Computed values

We ran DFT (PBEsol) on GaBP2 (11-20) (R3m) (7.1 Å film) and found that its calculated band gap is 0.74 eV.

We ran DFT (PBE) on the (11-20) surface of PdHfO3 (R-3) (5.5 Å film) (remark: doubtful: the cells may differ in a second way, such as a distortion that only some of them made, so their differences needn't come from the stated change) and found that its calculated band gap is 0.97 eV.

When KMgSb (P4/nmm) is calculated with hybrid DFT (HSE06), the calculated band gap is 1.96 eV.

We ran LAK on an ultrathin sheet of AlFeP2S6 and found that its calculated band gap is 0.58 eV.

Measurements on CsH (Fm-3m) find a band gap of 4.4 eV (at zero pressure). When the (110) surface of CsCl-type CsH (Pm-3m) (16.3 Å film) is calculated with hybrid DFT (HSE06), the calculated band gap is 2.68 eV.

We ran DFT (r2SCAN) on NaLiTa2O6 (R3) and found that its calculated band gap is 3.95 eV.

In experiments on AgRhO2 (R-3m), the optical gap is 1.7 eV (the onset of absorption, at an unstated temperature, by diffuse reflectance, on a powder in KBr). We ran DFT (PBE) on delafossite AgRhO2 (11-20) (R-3m) (4.7 Å film) and found that its calculated band gap is 0.00 eV.

We ran HSE03 on Cs2PbSnIBr5 (Pmmm) and found that its calculated band gap is 1.06 eV.

We ran RPBE on ZrTiS2 (P4mm) and found that its calculated band gap is 0.00 eV.

When a (110) slab of Hf2Au (about 9 Å thick, with Cd for the outermost Au) is calculated with DFT (PBE), the calculated band gap is 0.00 eV.

When GaAlN2 (11-20) (P3m1) (6.3 Å film) is calculated with HSE06@PBE, the calculated band gap is 3.53 eV.

When Na3SbSeS3 (R3m) is calculated with GW (G0W0@PBEsol), the calculated band gap is 3.02 eV.

We ran hybrid DFT (HSE06) on TiGe3O8 (P3m1) and found that its calculated band gap is 5.13 eV.

We ran DFT (r2SCAN) on Ti4Al2CN (P-3m1) and found that its calculated band gap is 0.00 eV.

We ran rVV10 on In2S2Se (C2) and found that its calculated band gap is 0.00 eV.

We ran hybrid DFT (HSE06) on Al2PAs (11-20) (P3m1) (11.9 Å film) and found that its calculated band gap is 2.32 eV.

In the lab, AgGaTe2 (I-42d) shows a band gap of 1.32 eV (chalcopyrite, direct). When chalcopyrite AgGaTe2 is calculated with HSE06@PBE, the calculated band gap is 1.12 eV.

We ran RPBE on a (10-10) slab of Li3LaBi2 (about 12 Å thick, with Cu for the outermost Li) and found that its calculated band gap is 0.00 eV.

We ran DFT (PBEsol) on RuPd2NiGe2 (001) (P-4m2) (13.0 Å film) and found that its calculated band gap is 0.00 eV.

We ran PW91 on TiMn2Sn (Ama2) (remark: doubtful) and found that its calculated band gap is 0.00 eV.

We ran DFT (LDA) on the (111) surface of YSn3 (Pm-3m) (5.3 Å film) and found that its calculated band gap is 0.00 eV.

When bulk SiO2 (amorphous, fused silica) is measured, the band gap is 8.9 eV. We ran PBE0@PBE on β-cristobalite SiO2 (110) (I-42d) (12.5 Å film) and found that its calculated band gap is 6.34 eV.

We ran WC on Ni3Ga4 (C2/m) and found that its calculated band gap is 0.00 eV.

We ran MS2 on an ultrathin sheet of ScNbSe6 and found that its calculated band gap is 0.00 eV.

When SnGe3 (11-20) (R3m) (6.3 Å film, hydrogen-capped) is calculated with DFT (PBE), the calculated band gap is 1.03 eV.

When the (010) surface of Cd3HgZnTe5 (Cm) (4.5 Å film) is calculated with DFT (PBE), the calculated band gap is 2.07 eV.

Experimentally, NaNO2 (Imm2) has an optical gap of 3.22 eV (77 K, optical absorption onset). When NaNO2 (Imm2) is calculated with PBE0@PBE, the calculated band gap is 5.15 eV.

When GeSnSSe (11-20) (R3m) (4.0 Å film) is calculated with HSE06@PBE, the calculated band gap is 1.69 eV.

We ran DFT (PBE) on the (010) surface of InGa2N3 (Cm) (10.0 Å film) and found that its calculated band gap is 0.82 eV.

We ran DFT (PBEsol) on Sc2YN3 (P-3m1) and found that its calculated band gap is 0.00 eV.

We ran DFT (PBEsol) on Fe6CoPtPd2Ni2 (Cm) and found that its calculated band gap is 0.00 eV.

When MgHgSeTe (Cm) is calculated with HSE06@PBE, the calculated band gap is 0.89 eV.